Relaxed structures from a DFT study of Ba on Ge's site in GeO2 (P42/mnm)

They can include metastable forms and reference structures, such as a clean host or a free molecule. Learned potentials proposed many of the starting structures, and made any amorphous part.

A periodic cell (BaGe31O64, charge -1, atomic moments summing to 0.9 μB), relaxed in r2SCAN:
96
Lattice="0 8.8233 -5.7402 8.8233 0 -5.7402 -8.8233 0 -5.7402" pbc="T T T"
O 0.901 7.664 -15.266
O -1.418 7.504 -14.319
O 0.856 3.604 -12.946
O -0.851 5.297 -12.913
Ge -2.211 6.623 -12.907
Ge 2.221 6.617 -12.905
O -3.584 7.961 -12.895
O 0.858 7.971 -12.865
O 5.24 7.974 -12.935
O 1.371 1.74 -11.484
O -1.33 3.054 -11.481
Ge 0 4.404 -11.481
Ge 4.432 4.438 -11.481
O -3.054 5.742 -11.48
O 1.367 5.748 -11.481
O 7.24 7.446 -11.48
O -5.796 7.468 -11.48
O -1.371 7.494 -11.481
O 3.081 7.478 -11.481
Ba -8.343 8.498 -11.476
Ge 0.005 8.82 -11.48
O -5.203 5.227 -10.069
Ge -2.209 6.624 -10.053
Ge 2.221 6.617 -10.056
O -3.583 7.961 -10.065
O 0.858 7.971 -10.096
Ge -2.158 2.165 -10.028
Ge 2.245 2.314 -10.039
O -3.513 3.522 -10.037
O 0.856 3.603 -10.016
O 5.288 3.556 -10.038
O -0.851 5.296 -10.049
O 3.581 5.277 -10.034
Ge -6.514 6.506 -9.989
Ge 6.568 6.619 -10.042
O 5.24 7.975 -10.028
O -0.891 0.886 -9.88
O 1.462 5.625 -8.653
Ge -4.42 0.013 -8.603
Ge 4.404 0.013 -8.619
O -3.105 1.37 -8.578
O 1.361 1.371 -8.614
O 5.719 1.369 -8.643
O -5.729 3.084 -8.635
O -1.363 3.108 -8.585
O 3.093 3.082 -8.589
O 7.461 3.107 -8.636
Ge -4.37 4.399 -8.603
Ge -0.01 4.426 -8.604
Ge 4.452 4.398 -8.619
Ge 8.813 4.426 -8.618
O -7.358 5.621 -8.568
O -3.061 5.747 -8.623
O 5.761 5.746 -8.598
O -5.67 7.416 -8.587
O 3.16 7.411 -8.637
O -1.412 7.501 -8.64
Ge -0.053 0.046 -8.528
O 0.921 7.686 -7.692
O -5.324 0.845 -7.168
O 3.546 0.864 -7.174
Ge -2.218 2.229 -7.171
Ge 2.201 2.201 -7.174
Ge 6.666 2.164 -7.193
Ge -6.578 2.314 -7.186
O 5.311 3.521 -7.185
O -3.535 3.557 -7.183
O 0.862 3.563 -7.163
O 3.619 5.226 -7.153
O -5.24 5.279 -7.188
O -0.832 5.314 -7.178
Ge 2.309 6.508 -7.233
Ge -2.255 6.62 -7.179
O -0.873 0.894 -7.114
Ge -4.42 0.021 -5.741
Ge 4.433 0.011 -5.741
O 5.777 1.343 -5.741
O -3.089 1.371 -5.741
O 1.347 1.36 -5.741
O -5.647 3.135 -5.742
O -1.363 3.101 -5.741
O 3.08 3.06 -5.742
Ge 4.484 4.338 -5.741
Ge -0.006 4.424 -5.741
O -3.09 5.697 -5.74
O 1.366 5.779 -5.742
O -0.873 0.893 -4.366
O -5.324 0.846 -4.315
O 3.546 0.864 -4.308
Ge -2.218 2.229 -4.31
Ge 2.203 2.204 -4.31
O 0.863 3.565 -4.319
O -0.833 5.314 -4.303
Ge -0.049 0.048 -2.951
O 1.36 1.377 -2.872
O -0.888 0.885 -1.598

A periodic cell (BaGe31O64, charge +1, net moment 1 μB), relaxed in HSE06 with forces of up to 0.22 eV/Å left:
96
Lattice="0 8.8233 -5.7402 8.8233 0 -5.7402 -8.8233 0 -5.7402" pbc="T T T"
O 0.837 7.672 -15.323
O -1.436 7.485 -14.308
O 0.87 3.594 -12.939
O -0.854 5.271 -12.917
Ge -2.216 6.616 -12.893
Ge 2.216 6.625 -12.905
O -3.604 7.961 -12.893
O 0.834 7.986 -12.888
O 5.241 7.954 -12.932
O 1.387 1.629 -11.497
O -1.323 3.029 -11.484
Ge -0.005 4.403 -11.485
Ge 4.388 4.441 -11.483
O -3.051 5.742 -11.474
O 1.351 5.765 -11.487
O 7.22 7.431 -11.468
O -5.827 7.485 -11.475
O -1.366 7.477 -11.478
O 3.059 7.473 -11.479
Ba -8.492 8.516 -11.48
Ge 0.005 8.818 -11.483
O 5.255 3.562 -10.051
O -5.207 5.21 -10.075
Ge -2.193 6.625 -10.054
Ge 2.2 6.609 -10.06
O -3.58 7.967 -10.06
O 0.837 7.989 -10.078
Ge -2.169 2.174 -10.029
Ge 2.252 2.29 -10.014
O -3.518 3.523 -10.04
O 0.871 3.586 -10.032
O -0.848 5.269 -10.048
O 3.552 5.261 -10.029
Ge -6.476 6.483 -10.013
Ge 6.535 6.571 -9.995
O 5.232 7.954 -10.027
O -0.892 0.89 -9.859
Ge -4.412 0.023 -8.603
O -3.097 1.373 -8.58
O 1.358 1.365 -8.608
O 5.724 1.371 -8.643
O -5.73 3.087 -8.649
O -1.371 3.1 -8.582
O 3.082 3.071 -8.584
O 7.45 3.095 -8.644
Ge -4.375 4.388 -8.605
Ge -0.011 4.413 -8.605
Ge 4.439 4.378 -8.62
Ge 8.8 4.411 -8.621
O -7.413 5.702 -8.591
O -3.069 5.744 -8.639
O 1.395 5.71 -8.62
O 5.737 5.731 -8.577
O -5.715 7.432 -8.606
O 3.116 7.417 -8.631
O -1.368 7.468 -8.619
Ge -0.101 0.079 -8.494
O 1.12 7.955 -7.642
O 3.556 0.848 -7.177
O -5.313 0.856 -7.18
Ge -2.237 2.242 -7.168
Ge 2.199 2.191 -7.171
Ge 6.649 2.171 -7.196
Ge -6.568 2.296 -7.231
O 5.301 3.52 -7.184
O -3.56 3.57 -7.174
O 0.858 3.579 -7.164
O -5.259 5.274 -7.196
O -0.848 5.31 -7.172
Ge 2.34 6.473 -7.211
Ge -2.283 6.576 -7.208
O -0.889 0.894 -7.096
O 3.614 5.207 -7.15
O 3.081 3.049 -5.75
Ge -4.413 0.03 -5.741
Ge 4.423 0.005 -5.74
O 5.795 1.324 -5.741
O -3.103 1.387 -5.745
O 1.347 1.364 -5.747
O -5.71 3.108 -5.748
O -1.386 3.102 -5.74
Ge 4.498 4.324 -5.742
Ge -0.029 4.412 -5.743
O -3.103 5.715 -5.736
O 1.338 5.825 -5.75
O -0.895 0.89 -4.39
O -5.312 0.85 -4.314
O 3.554 0.853 -4.308
Ge -2.243 2.238 -4.317
Ge 2.207 2.213 -4.332
O 0.863 3.6 -4.33
O -0.856 5.309 -4.303
Ge -0.082 0.099 -2.994
Ge -4.414 0.01 -2.88
O 1.342 1.429 -2.912
O -0.888 0.894 -1.627

A periodic cell (BaGe31O64), relaxed in HSE06 with forces of up to 0.24 eV/Å left:
96
Lattice="0 8.8233 -5.7402 8.8233 0 -5.7402 -8.8233 0 -5.7402" pbc="T T T"
O 0.802 7.752 -15.388
O -1.445 7.495 -14.314
O 0.855 3.62 -12.941
O -0.866 5.282 -12.917
Ge -2.221 6.621 -12.9
Ge 2.203 6.622 -12.913
O -3.6 7.963 -12.893
O 0.827 7.988 -12.897
O 5.209 7.965 -12.937
O 1.413 1.631 -11.51
O -1.333 3.042 -11.483
Ge -0.013 4.412 -11.485
Ge 4.384 4.439 -11.482
O -3.055 5.747 -11.473
O 5.679 5.689 -11.474
O 1.344 5.779 -11.482
O 7.194 7.408 -11.455
O -5.795 7.459 -11.474
O -1.37 7.483 -11.474
O 3.045 7.479 -11.484
Ba -8.373 8.378 -11.478
Ge 0.006 8.817 -11.483
Ge 2.22 2.295 -10.06
O -5.199 5.206 -10.07
Ge 2.202 6.62 -10.053
O -3.582 7.969 -10.056
O 0.835 7.996 -10.068
Ge -2.155 2.158 -10.038
O -3.515 3.52 -10.037
O 0.859 3.615 -10.028
O 5.261 3.555 -10.039
O -0.86 5.28 -10.044
O 3.54 5.264 -10.02
Ge -6.479 6.462 -10.003
Ge -2.199 6.631 -10.04
Ge 6.518 6.596 -10.026
O 5.204 7.969 -10.024
O -0.871 0.869 -9.927
Ge -4.422 0.024 -8.604
Ge 4.398 0.018 -8.622
O -3.076 1.358 -8.59
O 1.343 1.377 -8.617
O -5.739 3.087 -8.634
O -1.356 3.081 -8.591
O 3.068 3.068 -8.605
Ge -4.374 4.387 -8.602
Ge -0.018 4.425 -8.603
Ge 4.436 4.374 -8.623
Ge 8.799 4.422 -8.621
O -7.416 5.699 -8.6
O 1.375 5.745 -8.605
O 5.735 5.739 -8.591
O -3.068 5.755 -8.62
O -5.745 7.447 -8.62
O 3.124 7.416 -8.626
O -1.376 7.48 -8.608
Ge -0.11 0.084 -8.516
O 1.07 8.021 -7.577
O -5.299 0.859 -7.184
O 3.544 0.86 -7.181
Ge -2.24 2.243 -7.173
Ge 2.192 2.199 -7.184
Ge 6.666 2.155 -7.187
Ge -6.596 2.305 -7.198
O 5.303 3.515 -7.188
O -3.555 3.562 -7.185
O 0.855 3.583 -7.169
O 3.617 5.199 -7.155
O -5.265 5.283 -7.205
O -0.854 5.302 -7.168
Ge 2.362 6.479 -7.223
Ge -2.295 6.603 -7.165
O -0.892 0.897 -7.105
O 1.34 1.37 -5.751
O -5.688 3.144 -5.75
O 3.077 3.055 -5.752
O 1.364 5.795 -5.751
Ge -4.411 0.034 -5.743
Ge 4.411 0.013 -5.74
O 5.781 1.333 -5.743
O -3.096 1.385 -5.743
O -1.384 3.096 -5.742
Ge 4.504 4.319 -5.743
Ge -0.034 4.411 -5.742
O -0.897 0.892 -4.381
O -5.302 0.854 -4.317
O 3.541 0.866 -4.308
Ge -2.243 2.24 -4.312
Ge 2.202 2.22 -4.325
O 0.861 3.6 -4.332
O -0.86 5.298 -4.301
Ge -0.084 0.111 -2.97
O -3.081 1.356 -2.894
O 1.328 1.445 -2.91
O -1.357 3.076 -2.895
O -0.868 0.869 -1.558

A periodic cell (BaGe31O64, charge -1, net moment 1 μB), relaxed in HSE06 with forces of up to 0.11 eV/Å left:
96
Lattice="0 8.8233 -5.7402 8.8233 0 -5.7402 -8.8233 0 -5.7402" pbc="T T T"
O 0.89 7.934 -15.592
O -1.366 7.43 -14.336
Ge 0.052 8.768 -14.258
O 0.836 3.524 -12.92
O -0.865 5.248 -12.898
Ge -2.206 6.62 -12.91
Ge 2.223 6.59 -12.91
O 0.87 7.939 -12.851
O -3.558 7.961 -12.912
O 5.3 7.973 -12.91
O -1.357 3.028 -11.48
O 3.114 3.141 -11.48
Ge 0.009 4.402 -11.48
Ge -4.483 4.483 -11.478
O 1.367 5.729 -11.48
O 5.65 5.677 -11.479
O -3.079 5.766 -11.479
O 3.083 7.446 -11.48
O -5.794 7.489 -11.48
O -1.356 7.455 -11.479
Ge -4.434 8.811 -11.479
Ge 4.415 8.798 -11.48
O -3.611 3.596 -10.064
O -0.864 5.25 -10.06
Ge 2.224 6.588 -10.051
O 0.872 7.937 -10.113
Ge 2.272 2.221 -10.038
Ge -2.308 2.311 -9.985
O 0.835 3.524 -10.04
O 5.243 3.552 -10.028
O -5.303 5.295 -10.04
O 3.54 5.265 -10.032
Ge 6.572 6.512 -10.034
Ge -2.205 6.622 -10.047
Ge -6.672 6.665 -10.025
O -3.557 7.961 -10.046
O 5.3 7.973 -10.048
O -0.953 1.067 -9.532
Ge 0.059 8.764 -8.705
O 1.41 1.343 -8.58
O -3.153 1.414 -8.58
O 5.676 1.411 -8.636
O -5.756 3.078 -8.624
O 3.067 3.078 -8.595
O -1.448 3.171 -8.571
O 7.374 3.17 -8.647
Ge -8.817 4.402 -8.602
Ge -4.45 4.428 -8.601
Ge 0.006 4.401 -8.617
Ge 4.372 4.428 -8.618
O -7.46 5.723 -8.582
O -3.089 5.741 -8.627
O 1.365 5.721 -8.638
O 5.733 5.74 -8.591
O -1.366 7.434 -8.621
O -5.727 7.453 -8.578
O 3.098 7.451 -8.643
Ge -4.407 8.81 -8.6
Ge 4.416 8.81 -8.618
O 0.894 7.931 -7.371
O -5.235 0.847 -7.193
O 3.584 0.858 -7.154
Ge -6.551 2.221 -7.182
Ge -2.223 2.211 -7.161
Ge 2.204 2.202 -7.168
Ge 6.51 2.316 -7.231
O 0.852 3.543 -7.171
O -3.58 3.553 -7.19
O 5.21 3.598 -7.154
O -0.855 5.221 -7.199
O -5.284 5.266 -7.188
O 3.521 5.294 -7.178
Ge -2.251 6.512 -7.183
Ge 2.153 6.663 -7.195
O -0.851 0.845 -7.119
Ge -0.01 0.005 -5.741
Ba 8.392 0.342 -5.745
O 1.372 1.342 -5.74
O 5.808 1.349 -5.74
O -7.213 1.429 -5.74
O -3.076 1.352 -5.739
O -1.37 3.069 -5.739
O 3.051 3.076 -5.74
Ge -4.422 4.39 -5.74
Ge 0.004 4.423 -5.739
O 1.322 5.787 -5.739
O -1.433 7.123 -5.738
O -0.849 0.844 -4.359
O -5.235 0.848 -4.285
O 3.584 0.858 -4.326
Ge -2.224 2.211 -4.317
Ge 2.205 2.202 -4.312
O 0.852 3.543 -4.307
O -0.856 5.22 -4.279
O 1.414 1.341 -2.901
O -0.938 1.081 -1.951

A periodic cell (BaGe31O64, charge -2), relaxed in HSE06 with forces of up to 0.26 eV/Å left:
96
Lattice="0 8.8233 -5.7402 8.8233 0 -5.7402 -8.8233 0 -5.7402" pbc="T T T"
O 0.945 7.933 -15.529
O -1.382 7.44 -14.351
O 0.837 3.533 -12.928
O -0.852 5.266 -12.901
Ge -2.194 6.625 -12.911
Ge 2.219 6.598 -12.912
O 0.862 7.948 -12.86
O -3.554 7.96 -12.908
O 5.31 7.97 -12.909
O -1.345 3.044 -11.48
O 3.083 3.119 -11.48
Ge 0.003 4.395 -11.48
Ge 4.366 4.374 -11.48
Ge -4.444 4.457 -11.48
O 1.364 5.734 -11.48
O 5.61 5.659 -11.48
O -3.065 5.763 -11.48
O -5.781 7.478 -11.48
O -1.353 7.459 -11.48
O 3.085 7.45 -11.48
Ge -4.432 8.816 -11.48
Ge 4.44 8.811 -11.48
O -3.596 3.568 -10.066
O -0.852 5.265 -10.059
O 0.862 7.949 -10.099
O -3.554 7.96 -10.051
Ge 2.24 2.202 -10.039
Ge -2.239 2.279 -9.974
O 0.836 3.532 -10.032
O 5.221 3.539 -10.037
O -5.289 5.277 -10.048
O 3.527 5.252 -10.026
Ge 6.547 6.486 -10.03
Ge -2.194 6.625 -10.049
Ge 2.219 6.598 -10.048
Ge -6.653 6.659 -10.014
O 5.31 7.97 -10.05
O -0.885 1.179 -9.504
O 7.33 3.246 -8.672
O 3.136 7.433 -8.652
Ge 0.03 8.822 -8.685
O 1.433 1.342 -8.564
O -3.152 1.408 -8.571
O 5.671 1.409 -8.649
O -5.759 3.069 -8.621
O 3.064 3.069 -8.599
Ge -4.447 4.403 -8.609
Ge 0.003 4.399 -8.612
Ge 4.376 4.403 -8.61
O -7.443 5.707 -8.581
O -3.095 5.732 -8.636
O 1.38 5.707 -8.638
O 5.728 5.732 -8.584
O -5.688 7.433 -8.567
O -1.382 7.44 -8.61
Ge -4.399 8.816 -8.604
Ge 4.425 8.816 -8.616
Ge 0.03 -0.001 -8.534
O -1.494 3.247 -8.547
O 0.944 7.933 -7.43
O -5.248 0.84 -7.189
O 3.598 0.857 -7.152
Ge -6.584 2.202 -7.18
Ge -2.219 2.217 -7.166
Ge 2.218 2.206 -7.163
Ge 6.584 2.278 -7.246
O -3.603 3.539 -7.183
O 0.855 3.541 -7.164
O 5.227 3.568 -7.154
O -0.838 5.233 -7.204
O -5.296 5.252 -7.194
O 3.534 5.278 -7.172
Ge -2.277 6.486 -7.189
Ge 2.17 6.659 -7.205
O -0.852 0.856 -7.099
Ge 0.004 0.002 -5.739
Ba 8.362 0.186 -5.739
O 1.388 1.342 -5.74
O 5.831 1.341 -5.74
O -7.271 1.424 -5.739
O -3.079 1.359 -5.74
O -1.38 3.088 -5.74
O 3.062 3.074 -5.74
Ge 0.005 4.433 -5.74
O 1.328 5.797 -5.739
O -1.444 7.021 -5.74
O -0.852 0.856 -4.38
O -5.249 0.84 -4.291
O 3.597 0.857 -4.327
Ge -2.22 2.217 -4.313
Ge 2.218 2.206 -4.316
O 0.855 3.542 -4.315
O -0.839 5.232 -4.275
O 1.432 1.342 -2.915
Ge 0.003 4.399 -2.867
O -0.888 1.176 -1.976

A periodic cell (BaGe31O64, charge -1, net moment 1 μB), relaxed in HSE06:
96
Lattice="0 8.8233 -5.7402 8.8233 0 -5.7402 -8.8233 0 -5.7402" pbc="T T T"
O 0.89 7.93 -15.596
O -1.356 7.414 -14.329
Ge 0.052 8.762 -14.259
O 0.838 3.516 -12.916
O -0.863 5.238 -12.894
Ge -2.204 6.613 -12.907
Ge 2.225 6.589 -12.909
O -3.55 7.96 -12.91
O 5.304 7.975 -12.91
O 0.875 7.939 -12.849
O -1.356 3.018 -11.477
O 3.12 3.144 -11.479
Ge 0.013 4.398 -11.478
O 1.37 5.728 -11.479
O 5.658 5.686 -11.476
O -3.079 5.764 -11.477
O -1.35 7.448 -11.477
O 3.087 7.443 -11.479
O -5.789 7.484 -11.478
Ge -4.43 8.809 -11.478
Ge 4.418 8.798 -11.478
O -3.606 3.597 -10.064
O -0.862 5.242 -10.059
O 0.876 7.936 -10.111
Ge 2.282 2.222 -10.038
Ge -2.31 2.303 -9.983
O 0.838 3.517 -10.042
O 5.249 3.554 -10.028
O -5.301 5.292 -10.037
O 3.543 5.263 -10.031
Ge 6.583 6.518 -10.032
Ge -2.202 6.616 -10.046
Ge 2.226 6.587 -10.049
Ge -6.669 6.661 -10.023
O -3.551 7.96 -10.045
O 5.304 7.975 -10.044
O -1.005 1.012 -9.531
Ge 0.06 8.761 -8.702
O 1.4 1.345 -8.587
O -3.167 1.426 -8.574
O 5.671 1.415 -8.636
O -5.751 3.075 -8.624
O 3.07 3.074 -8.593
O -1.436 3.158 -8.574
O 7.379 3.167 -8.645
Ge -8.815 4.397 -8.601
Ge -4.442 4.428 -8.6
Ge 0.008 4.396 -8.615
Ge 4.379 4.428 -8.617
O -7.458 5.719 -8.579
O -3.085 5.743 -8.625
O 1.367 5.717 -8.638
O 5.736 5.739 -8.589
O -5.724 7.448 -8.578
O -1.358 7.427 -8.62
O 3.101 7.447 -8.64
Ge -4.405 8.807 -8.6
Ge 4.419 8.807 -8.616
O 0.894 7.928 -7.365
O -5.232 0.842 -7.193
O 3.58 0.853 -7.155
Ge -6.54 2.222 -7.181
Ge -2.219 2.209 -7.16
Ge 2.203 2.196 -7.169
Ge 6.511 2.311 -7.23
O 0.855 3.541 -7.17
O -3.57 3.559 -7.187
O 5.213 3.597 -7.151
O -0.853 5.219 -7.196
O -5.279 5.265 -7.186
O 3.522 5.291 -7.178
Ge -2.241 6.517 -7.178
Ge 2.156 6.659 -7.194
O -0.85 0.841 -7.119
Ge -0.008 0.002 -5.739
Ba 8.413 0.361 -5.742
O 1.37 1.341 -5.739
O 5.804 1.347 -5.74
O -7.189 1.418 -5.74
O -3.075 1.353 -5.738
O -1.364 3.065 -5.738
O 3.053 3.071 -5.739
Ge -4.414 4.395 -5.738
Ge 0.005 4.42 -5.738
Ge 4.34 4.478 -5.737
O 1.327 5.782 -5.738
O -1.423 7.139 -5.735
O -0.849 0.84 -4.356
O -5.231 0.845 -4.282
O 3.582 0.854 -4.324
Ge -2.22 2.208 -4.316
Ge 2.207 2.198 -4.31
O 0.854 3.54 -4.305
O -0.853 5.218 -4.279
O 1.413 1.34 -2.895
O -0.957 1.06 -1.949

A periodic cell (BaGe31O64, charge +2), relaxed in HSE06 with forces of up to 0.20 eV/Å left:
96
Lattice="0 8.8233 -5.7402 8.8233 0 -5.7402 -8.8233 0 -5.7402" pbc="T T T"
O 0.872 7.949 -15.66
O 1.357 5.742 -14.325
O -1.339 7.405 -14.326
O 3.082 7.466 -14.325
Ge 0.1 8.719 -14.239
O 0.844 3.501 -12.913
O -0.861 5.226 -12.897
Ge -2.203 6.614 -12.9
Ge 2.238 6.587 -12.906
O -3.553 7.969 -12.92
O 5.319 7.977 -12.908
O 0.897 7.928 -12.837
O -1.348 3.005 -11.479
O 3.09 3.126 -11.485
Ge 0.029 4.418 -11.481
O 1.384 5.72 -11.482
O 5.699 5.733 -11.478
O -3.08 5.774 -11.479
O 3.102 7.44 -11.48
O -5.782 7.496 -11.48
O -1.346 7.457 -11.479
Ge -4.404 8.81 -11.481
Ge 4.405 8.795 -11.481
O 0.846 3.504 -10.054
O -3.622 3.624 -10.072
O -0.859 5.231 -10.06
O 3.562 5.258 -10.054
Ge -2.2 6.62 -10.055
Ge 2.237 6.585 -10.056
O 0.894 7.926 -10.123
Ge 2.286 2.246 -10.013
Ge -2.362 2.356 -10.003
O 5.268 3.548 -10.029
O -5.308 5.309 -10.035
Ge 6.577 6.538 -10.003
Ge -6.656 6.658 -10.037
O -3.553 7.969 -10.04
O 5.322 7.978 -10.05
O -0.962 0.879 -9.659
Ge 0.104 8.724 -8.719
O 1.398 1.343 -8.599
O -3.11 1.398 -8.601
O 5.731 1.387 -8.612
O -5.741 3.088 -8.639
O -1.387 3.093 -8.608
O 3.076 3.083 -8.586
O 7.423 3.112 -8.62
Ge -8.81 4.405 -8.603
Ge -4.441 4.444 -8.603
Ge 0.015 4.404 -8.62
Ge 4.379 4.441 -8.619
O -3.083 5.746 -8.636
O 1.358 5.741 -8.637
O 5.736 5.741 -8.583
O -1.343 7.426 -8.623
O 3.081 7.466 -8.637
Ge -4.403 8.81 -8.601
Ge 4.418 8.809 -8.62
O 0.874 7.949 -7.3
O -0.833 0.832 -7.156
O -5.224 0.877 -7.184
O 3.592 0.86 -7.162
Ge -6.539 2.246 -7.219
Ge -2.197 2.198 -7.167
Ge 2.203 2.2 -7.166
Ge 6.468 2.362 -7.218
O -3.549 3.555 -7.192
O 0.853 3.552 -7.182
O -0.877 5.223 -7.186
O -5.258 5.261 -7.168
O 3.515 5.308 -7.187
Ge -2.246 6.538 -7.21
Ge 2.166 6.656 -7.184
O 5.199 3.622 -7.149
Ge -0.009 0.009 -5.74
Ba 8.419 0.405 -5.743
O -3.048 1.342 -5.741
O 1.367 1.345 -5.743
O 5.819 1.347 -5.743
O -7.21 1.369 -5.747
O -1.343 3.048 -5.74
O 3.05 3.08 -5.744
Ge -4.375 4.375 -5.74
Ge 0.013 4.404 -5.741
Ge 4.316 4.508 -5.741
O 1.328 5.781 -5.741
O -1.369 7.21 -5.736
O -0.831 0.833 -4.324
O -5.223 0.878 -4.296
O 3.599 0.862 -4.325
Ge -2.198 2.197 -4.314
Ge 2.211 2.203 -4.323
O 0.854 3.552 -4.301
O -0.877 5.224 -4.298
O 1.421 1.338 -2.898
O -0.872 0.967 -1.82

A periodic cell (BaGe31O64, net moment 2 μB), relaxed in HSE06 with forces of up to 0.37 eV/Å left:
96
Lattice="0 8.8233 -5.7402 8.8233 0 -5.7402 -8.8233 0 -5.7402" pbc="T T T"
O 0.914 7.761 -15.303
O -1.42 7.479 -14.316
O 0.857 3.583 -12.933
O -0.856 5.273 -12.915
Ge -2.215 6.62 -12.903
Ge 2.208 6.615 -12.903
O -3.598 7.968 -12.897
O 0.84 7.98 -12.864
O 5.247 7.967 -12.929
O 1.388 1.669 -11.485
O -1.33 3.034 -11.482
Ge -0.011 4.403 -11.483
Ge 4.402 4.438 -11.483
O -3.061 5.751 -11.482
O 1.355 5.755 -11.482
O 7.256 7.411 -11.481
O -5.834 7.492 -11.479
O -1.378 7.479 -11.482
O 3.067 7.469 -11.482
Ba -8.452 8.548 -11.491
Ge -0.002 8.821 -11.482
O -5.228 5.234 -10.071
O -0.856 5.272 -10.051
Ge -2.211 6.622 -10.059
Ge 2.207 6.615 -10.061
O -3.593 7.97 -10.064
O 0.838 7.982 -10.098
Ge -2.177 2.176 -10.026
Ge 2.256 2.303 -10.001
O -3.533 3.537 -10.044
O 0.858 3.584 -10.03
O 5.258 3.565 -10.047
O 3.563 5.264 -10.038
Ge -6.532 6.517 -9.992
Ge 6.552 6.587 -10.013
O 5.247 7.968 -10.036
O -0.903 0.906 -9.835
Ge -4.421 0.011 -8.608
Ge 4.403 0.011 -8.617
O -3.112 1.378 -8.579
O 1.359 1.388 -8.596
O 5.709 1.38 -8.647
O -5.736 3.088 -8.648
O -1.382 3.11 -8.58
O 3.086 3.085 -8.578
O 7.441 3.11 -8.646
Ge -4.388 4.402 -8.608
Ge -0.013 4.417 -8.607
Ge 4.435 4.401 -8.617
Ge 8.81 4.417 -8.617
O -7.394 5.659 -8.572
O -3.078 5.747 -8.635
O 1.419 5.672 -8.646
O 5.742 5.744 -8.589
O -5.697 7.42 -8.585
O 3.136 7.411 -8.643
O -1.405 7.474 -8.642
Ge -0.071 0.054 -8.503
O 0.965 7.811 -7.662
O -5.323 0.852 -7.177
O 3.552 0.855 -7.174
Ge -2.237 2.237 -7.169
Ge 2.198 2.202 -7.165
Ge 6.646 2.177 -7.199
Ge -6.568 2.302 -7.229
O 5.289 3.537 -7.18
O -3.563 3.566 -7.179
O 0.853 3.58 -7.161
O 3.595 5.232 -7.154
O -5.255 5.269 -7.186
O -0.848 5.306 -7.181
Ge 2.297 6.516 -7.229
Ge -2.272 6.587 -7.208
O -0.886 0.888 -7.107
Ge -4.427 0.023 -5.742
Ge 4.425 0.009 -5.742
O 5.788 1.333 -5.742
O -3.104 1.381 -5.743
O 1.345 1.368 -5.743
O -5.705 3.11 -5.745
O -1.383 3.1 -5.743
O 3.072 3.056 -5.744
Ge -0.023 4.422 -5.743
Ge 4.469 4.351 -5.741
O -3.098 5.716 -5.741
O 1.328 5.826 -5.745
O -0.889 0.887 -4.379
O -5.321 0.852 -4.311
O 3.551 0.855 -4.311
Ge -2.239 2.237 -4.317
Ge 2.2 2.207 -4.323
O 0.854 3.584 -4.327
O -0.848 5.308 -4.301
Ge -0.073 0.062 -2.98
O 1.354 1.401 -2.897
O -0.907 0.907 -1.649

A periodic cell (BaGe31O64, charge +2), relaxed in DD-RSH-CAM with forces of up to 0.44 eV/Å left:
96
Lattice="0 8.8233 -5.7402 8.8233 0 -5.7402 -8.8233 0 -5.7402" pbc="T T T"
O 0.89 7.932 -15.617
Ge 0.011 4.422 -14.347
O -1.357 7.424 -14.318
Ge 4.402 8.813 -14.347
Ge 0.106 8.719 -14.214
O 0.857 3.526 -12.924
O -0.857 5.228 -12.899
Ge -2.211 6.622 -12.891
Ge 2.244 6.578 -12.904
O -3.569 7.985 -12.917
O 5.298 7.966 -12.923
O 0.896 7.926 -12.827
Ba -0.285 0.298 -11.484
O 1.369 1.424 -11.48
O -1.323 2.973 -11.481
Ge 0.035 4.417 -11.482
O 1.394 5.72 -11.481
O -3.08 5.776 -11.481
O 3.102 7.429 -11.481
O -5.795 7.493 -11.48
O -1.356 7.457 -11.481
O 7.401 7.454 -11.481
Ge -4.426 8.821 -11.482
Ge 4.406 8.788 -11.481
O -3.61 3.61 -10.072
O -0.856 5.228 -10.064
O 3.58 5.243 -10.065
Ge -2.211 6.622 -10.07
Ge 2.245 6.579 -10.058
O 0.896 7.926 -10.133
Ge -2.343 2.344 -10.012
Ge 2.272 2.259 -9.965
O 0.856 3.526 -10.038
O 5.263 3.56 -10.041
O -5.292 5.292 -10.039
Ge -6.635 6.634 -10.032
Ge 6.562 6.55 -9.964
O -3.57 7.985 -10.046
O 5.298 7.966 -10.039
O -0.859 0.867 -9.712
O -5.743 3.087 -8.653
O -3.086 5.742 -8.652
Ge 0.105 8.718 -8.746
O -3.08 1.382 -8.611
O 1.399 1.355 -8.576
O 5.743 1.382 -8.611
O -1.382 3.08 -8.611
O 3.08 3.087 -8.569
O 7.439 3.082 -8.611
Ge -4.437 4.436 -8.607
Ge 0.01 4.422 -8.615
Ge 4.386 4.436 -8.615
O -7.448 5.737 -8.581
O 1.375 5.737 -8.64
O 5.736 5.742 -8.569
O -5.737 7.449 -8.581
O -1.357 7.425 -8.645
O 3.087 7.449 -8.641
Ge 4.402 8.813 -8.615
Ge -6.552 2.259 -7.257
Ge -2.261 6.551 -7.257
O 0.891 7.931 -7.344
O -0.827 0.827 -7.152
O -5.278 0.866 -7.181
O 3.596 0.857 -7.158
Ge -2.195 2.195 -7.166
Ge 2.202 2.211 -7.151
Ge 6.479 2.344 -7.209
O -3.56 3.56 -7.181
O 0.838 3.57 -7.176
O -5.243 5.243 -7.157
O -0.866 5.278 -7.179
O 3.531 5.292 -7.182
Ge 2.189 6.634 -7.189
O 5.212 3.61 -7.149
Ge -0.005 0.004 -5.74
O 5.852 1.321 -5.741
O -3.057 1.353 -5.741
O 1.366 1.355 -5.741
O -5.779 3.031 -5.741
O -1.353 3.057 -5.74
O 3.047 3.081 -5.741
Ge -4.382 4.381 -5.741
Ge 0.003 4.425 -5.739
Ge 4.335 4.489 -5.74
O -3.031 5.778 -5.741
O 1.33 5.795 -5.741
O -0.827 0.827 -4.329
O -5.277 0.865 -4.302
O 3.597 0.857 -4.323
Ge -2.195 2.194 -4.315
Ge 2.202 2.211 -4.331
O 0.838 3.568 -4.304
O -0.866 5.278 -4.301
O 1.4 1.355 -2.905
O -0.861 0.867 -1.771
